First-principles data

omega-phase titanium was studied in DFT-PBE (remark: without LO-TO splitting), where its highest zone-center phonon equals 216 cm⁻¹.
Experimentally, SiO2 (C2221) has a volume of 15.08 Å³/atom (diffraction). Within DFT-PBEsol, SiO2 in C2221 is found to have a volume of 15.4 Å³ per atom.